{"compound": "rocksalt strontium selenide", "method": "HSE", "calculated bandgap [eV]": 3.10, "measured": "band gap 3.81 eV (NaCl type, single crystal, 2 K, indirect, X conduction band to Gamma valence band)"}
{"compound": "RuIn₃", "space_group": "P4₂/mnm", "system": "with r2SCAN cell and atomic positions", "method": "HISS", "calculated bandgap [eV]": 0.61}
{"compound": "monoclinic cerium phosphate", "method": "r2SCAN0", "calculated bandgap [eV]": 6.00}
{"compound": "OsSe2", "space_group": "Pa-3", "method": "revPBE", "calculated bandgap [eV]": 0.00}
{"compound": "calcite-type gallium borate", "system": "with r2SCAN cell and atomic positions", "method": "r2SCAN0", "calculated bandgap [eV]": 7.53}
{"compound": "jadarite NaLiHSiB₃O₈", "method": "PBE0", "calculated bandgap [eV]": 7.89}
{"compound": "1T-ZrSe2", "space_group": "P-3m1", "method": "BLYP", "remark": "it relaxed far from the starting structure", "calculated bandgap [eV]": 0.74, "measured": "band gap 1.2 eV"}
{"compound": "Co3Al2Si3O12", "space_group": "Ia-3d", "method": "BEEF-vdW", "calculated bandgap [eV]": 1.29}
{"compound": "chalcopyrite copper gallium sulfide", "system": "with r2SCAN cell and atomic positions", "method": "HSE", "calculated bandgap [eV]": 2.15, "measured": "band gap 2.5 eV (chalcopyrite, 298 K, direct)"}
{"compound": "antifluorite rubidium oxide", "space_group": "Fm3̄m", "method": "PBE0", "calculated bandgap [eV]": 3.37}
{"compound": "perovskite strontium germanate", "method": "GGA-PBEsol", "calculated bandgap [eV]": 0.23, "measured": "band gap 2.7 eV (cubic perovskite)"}
{"compound": "rock-salt NaF", "space_group": "Fm-3m", "system": "on the r2SCAN structure", "method": "LC-ωPBE", "calculated bandgap [eV]": 14.43, "measured": "band gap 11.5 eV"}